Calculated properties

3C-AlN, (001) in-plane biaxial strain of -1.5%
functional: r2SCAN meta-GGA
lowest ω_opt(Γ) (< 0 if imaginary): 676.6 cm-1
lattice thermal conductivity (κxx + κyy + κzz)/3 at 300 K: 341.5 W m⁻¹ K⁻¹
phonon thermal conductivity perpendicular to the c-axis at 300 K: 336.0 W m⁻¹ K⁻¹
lattice thermal conductivity parallel to c (300 K): 352.6 W m⁻¹ K⁻¹
average lattice thermal conductivity of the isotopically pure crystal at 300 K: 342.2 W m⁻¹ K⁻¹
measured: unstrained AlN (P63mc): thermal conductivity = 180 W/(m K) (substrate ceramic), thermal conductivity = 285 W/(m K) (295 K); unstrained AlN (wurtzite, P63mc): thermal conductivity = 2.85 W/(cm K) (300 K, highest measured value)

GaAl₃As₂PSb (Cm)
functional: GFN1-xTB (tight binding)
lowest ω_opt(Γ) (< 0 if imaginary): 44.54 cm-1

GeSi3 (P-6m2), on the lattice of SnSi3
functional: DFT (PBEsol)
lowest ω_opt(Γ) (< 0 if imaginary): 71.33 cm-1

Ba₃P₂S₈ (R3̄m)
functional: DFT (PBEsol)
lowest ω_opt(Γ) (< 0 if imaginary): -40.46 cm-1
ε∞ (isotropic average): 5.994
n∞ (orientational average): 2.448
birefringence Δn (ne − no): -0.125